Calculated properties

As measured, BaCuSF (P4/nmm) has a band gap of 3.2 eV (optical measurement). Within r2SCAN meta-GGA, BaCuSF in P4/nmm, no. 129 is found to have a calculated minimum direct band gap of 1.817 eV. Within HSE06 hybrid DFT, Li2ZrTeO6 in R3, no. 146 is found to have a calculated minimum direct band gap of 5.115 eV.